Calculated properties

| compound | space group | system | measured | theory | remark | result |
|---|---|---|---|---|---|---|
| Li₄OBr₂ | I4/mmm, no. 139 | +2.25% uniaxial strain along [110] | - | HSE06+BSE | - | n(589 nm) with excitonic effects 2.020 |
| YB2 | C2/m | on the lattice of YC2 | - | r2SCAN | - | ⟨dNN⟩ 1.899 Å; first-shell ⟨d⟩ at the B site 1.579 Å |
| Al₃W | P4/mmm, no. 123 | - | - | r2SCAN | doubtful | average DOS within approximately ±0.2 eV of the Fermi level 0.450 states/eV per atom; average Fermi velocity 6.113 10⁵ m/s |
| ReO3-type tungstia | - | +6.75% shear strain between [001] and [110] | unstrained WO3 (P21/c): band gap 2.6 eV (bulk) | HSE06 | - | calculated bandgap energy 1.68 eV |
| AlGaBeTe₄ | I4̄, no. 82 | - | - | r2SCAN | without LO-TO splitting | maximum zone-center phonon frequency (no LO-TO splitting) 445 1/cm |
| Ga7Sn3 | C2/m | - | - | HSE06 | - | V/N 21.5 A^3/atom |
| CoRuHf₄ | I422, no. 97 | - | - | HSE06 | - | bulk modulus K 145 GPa |
| Ga₅InP₃As₃ | P3m1, no. 156 | - | - | PBEsol | - | Debye characteristic temperature from elastic data 345.4 K |
| RuScNaH₆ | F4̄3m, no. 216 | - | - | PBEsol | - | bulk modulus K 78 GPa |
| SnAgF₆ | P1̄, no. 2 | +3% biaxial strain in the (001) plane | unstrained SnAgF6 (P-1): volume 14.73 Å³/atom (diffraction) | PET-OMAD-S (machine-learned potential) | - | V/N 15.9 A^3/atom |
| Cu₄Ca₄SbAs₃ | I4mm, no. 107 | - | - | PET-OMat-S (machine-learned potential) | - | V/N 20.6 A^3/atom |
| AlGa₄P₂As₃ | R3m, no. 160 | +3% biaxial strain in the (0001) plane | - | r2SCAN | without LO-TO splitting | maximum zone-center phonon frequency (no LO-TO splitting) 398 1/cm |